Calculated properties

PBEsol+DMFT predicts that Mn$_{6}$FeInO$_{2}$ (Fm-3m) ((001) biaxial strain, ε = -3.6%) has a maximum dynamically screened moment of a d shell in the paramagnetic state of 3.645 μ_B and a largest instantaneous d-shell magnetic moment of 3.780 μ_B.

HSE06 hybrid DFT gives MnSnS$_{4}$ (P2/m) (magnetic ordering: ferromagnetic) a net magnetic moment μ of 0.50 μB per atom.

r2SCAN meta-GGA gives Pt$_{3}$Cu$_{2}$ (R-3m) (P = 20 GPa) a volume change of -7.014 %.

DFT (PBEsol) predicts that Ba$_{3}$Sb$_{2}$Si$_{2}$ (Immm) has an average volume per atom of 33.0 Å³ per atom.

r2SCAN meta-GGA predicts that CaZrN2 (P4/mmm) (P2/m order with 67% unlike pairs) has an average volume per atom of 13.0 Å³ per atom.

HSE06 hybrid DFT predicts that Ba$_{3}$Y$_{4}$O$_{9}$ (R3) ((0001) biaxial strain, ε = -1.2%) has a calculated energy band gap of 5.00 eV. Experiment gives unstrained Ba3Y4O9 (R3) a band gap of 5.59 eV (powder, diffuse reflectance).

DFT-LDA gives W4Se5S3 (Cm) (remark: doubtful: it includes the strain energy of another functional's geometry) an enthalpy of formation of -0.76 eV atom⁻¹.

PET-OMat-S (machine-learned potential) predicts that TaVSi (P-62m) has a compression modulus of 195 GPa.

r2SCAN meta-GGA gives Y$_{3}$Hg$_{4}$Al$_{2}$ (C2/m) an enthalpy of formation of -0.55 eV atom⁻¹.

vdW-DF-C09 gives Li2PtH6 (Fm-3m) (+1% uniaxial strain along [110]) an average volume per atom of 8.1 Å³ per atom.

RPA@PBEsol predicts that IrMn (P4/mmm) (remark: doubtful: it includes the strain energy of another functional's geometry) has an enthalpy of formation of -0.24 eV atom⁻¹.

rev-vdW-DF2 predicts that AsS (C2/c) (P = 4.5 GPa) has a longest As–neighbour distance in the first coordination sphere of 2.283 Å and a volume change of -16.24 %.

GAM gives BaSnCl$_{4}$ (P4/mmm) a directionally averaged hole effective mass (harmonic mean) of 1.542 m₀.

SCAN predicts that Mg$_{2}$NiAg (Fm-3m) has an enthalpy of formation of -0.16 eV atom⁻¹.

r2SCAN meta-GGA gives SnZrGe$_{2}$O$_{8}$ (P-42m) a calculated density of 6.257 g/cm3, an average nearest-neighbour interatomic distance of 1.922 Å, an a of 4.820 Å, a c lattice constant of 5.520 Å and an average Sn-site bond length (4 nearest neighbors) of 1.944 Å.

DFT (PBEsol) gives ZnAl2ZrN4 (Pm) a calculated direct gap E$_{g}$,dir of 2.468 eV.

DFT-LDA predicts that InGa3AlSb5 (Cm) (+3% uniaxial strain along [1-100]) has a strain energy per atom of 6.162 meV/atom and a σ (uniaxial, tension positive) of 2.222 GPa.

HSE06 hybrid DFT gives SrNi$_{2}$P$_{2}$ (I4/mmm) an average volume per atom of 16.7 Å³ per atom.

DFT (PBEsol) gives SnSi$_{7}$C$_{3}$Ge$_{5}$ (R3m) a C33 of 238.7 GPa, a C44 of 55.14 GPa, a VRH Poisson's ratio of 0.254, a Vickers hardness predicted by an empirical model of 8.465 GPa, a polycrystalline P-wave velocity of 6.345 km/s and a transverse wave speed c$_{T}$ in a polycrystalline solid of 3.644 km/s.

HSE06 hybrid DFT gives AgInSeTe (R3m) (-2.4% biaxial strain in the (0001) plane) a calculated energy band gap of 0.00 eV.

DFT (PBEsol) gives BaSr$_{4}$Ca$_{4}$ (I4/mmm) a C33 of 18.04 GPa, a C44 of 13.50 GPa, a VRH Poisson's ratio of 0.276, a polycrystalline P-wave velocity of 3.079 km/s, a transverse wave speed c$_{T}$ in a polycrystalline solid of 1.712 km/s and a θ$_{D}$ from elastic constants of 156.9 K.

r2SCAN meta-GGA predicts that PtSTe (F-43m) has a Hill shear modulus of 25.18 GPa, a modulus of elasticity (Hill average) of 64.81 GPa, a C11 of 74.31 GPa, a C12 of 38.88 GPa and a C44 of 31.87 GPa.

r2SCAN meta-GGA predicts that Y$_{2}$Sc$_{2}$BiS$_{3}$ (Cmmm) has an enthalpy of formation of -1.84 eV atom⁻¹.

vdW-DF2 gives FeSi (P2$_{1}$/c) (under uniaxial strain of +0.8% in the [100] direction) a density of states within about 0.2 eV of the Fermi energy of 0.916 states/eV per atom, an electron spin polarization in an energy window around E$_{F}$ of -40.02 %, a maximum local spin moment of 0.914 μ_B, a strain energy per atom of 0.626 meV/atom and a σ (uniaxial, tension positive) of 2.000 GPa.

r²SCAN+rVV10 predicts that CsAs4N3O6 (P6/mmm) has a directionally averaged hole effective mass (harmonic mean) of 2.260 m₀ and a median energy of optical excitations of 7.936 eV.

DFT (PBEsol) predicts that Ti$_{2}$MnPd$_{2}$CoAl$_{2}$ (P-4m2) (remark: doubtful) has a net magnetic moment μ of 0.04 μB per atom.

MACE-MPA-0 (machine-learned potential) gives Zr$_{4}$CrAlN$_{2}$ (P-6m2) an average volume per atom of 16.3 Å³ per atom.

HSE06 hybrid DFT gives CaIrAlSn (Cmc2$_{1}$) (P = 2 GPa) an average volume per atom of 20.2 Å³ per atom.

M05-2X predicts that La$_{2}$PbI$_{2}$ (R-3m) ((001) biaxial strain, ε = +0.5%) has a calculated energy band gap of 2.78 eV.

revPBE0 predicts that HfZrPt2AlBi (I-4, #82) (+2% uniaxial deformation along [001]) has a calculated energy band gap of 1.83 eV.

DFT (PBEsol) predicts that Sc4Ag2InAl (R-3m) has a density of states within about 0.2 eV of the Fermi energy of 0.858 states/eV per atom.

r2SCAN meta-GGA gives Ba$_{4}$Sn$_{3}$Ge$_{9}$ (Cm) (uniaxial ε_[001] = +1.6%, ε$_{⊥}$ = 0) a density of states within about 0.4 eV of the Fermi energy of 0.383 states/eV per atom, a strain energy per atom of 1.618 meV/atom and a σ (uniaxial, tension positive) of 1.147 GPa.